| compound | space group | case | theory | average volume per atom [A^3/atom] | measured |
|---|---|---|---|---|---|
| Mn3GaN | Pm-3m | - | PET-OMat-S (machine-learned potential) | 11 | volume = 11.85 Å³/atom (diffraction) |
| rock-salt AgCl | - | - | PET-OMat-S (machine-learned potential) | 22 | volume = 21.33 Å³/atom (diffraction) |
| AgAu$_{2}$ | Immm, no. 71 | -3% isotropic strain within the (001) plane | PBEsol | 17 | - |
| phenacite-type Ge$_{3}$N$_{4}$ | - | -0.75% strain applied along the [1$\bar{1}$00] axis | PET-OMat-S+D3(BJ) (machine-learned potential) | 12 | - |
| Pb2ZrTiO6 | Pmm2 | - | PBE | 14 | - |
| Mg$_{3}$SeTe$_{2}$ | C222, no. 21 | - | PBE | 28 | - |
| TiTaAl$_{2}$ | Pmmm, no. 47 | at 1.5 GPa | PBEsol | 16 | - |
| MnFePd3Pt3 | Amm2 | - | PBEsol | 14 | - |
| TaNbVN3 | P-6m2 | P-6m2 order with 14% unlike pairs | LDA | 10 | - |
| Tl3NbS2Se2 | Fmm2 | -2.4% biaxial strain in the (001) plane | PET-MAD-S 1.6 (machine-learned potential) | 29 | - |
| Au$_{3}$Ag$_{3}$Sn$_{2}$ | Amm2, no. 38 | -2.4% isotropic strain within the (001) plane | MACE-MPA-0 (machine-learned potential) | 19 | - |
| Zr$_{5}$C$_{2}$N$_{3}$ | C2/m, no. 12 | - | PBEsol | 12 | - |
| Hg$_{4}$ZnSe$_{5}$ | R3m, no. 160 | -0.5% isotropic strain within the (0001) plane | PBEsol | 27 | - |
| Ga$_{2}$AlAs$_{3}$ | Imm2, no. 44 | -1% isotropic strain within the (001) plane | GFN1-xTB (tight binding) | 23 | - |
| HfRhGe | P$\bar{6}$2m, no. 189 | +2.25% isotropic strain within the (0001) plane | r²SCAN | 17 | - |
| GeSnO2 | P4/nmm | - | rev-vdW-DF2 | 16 | - |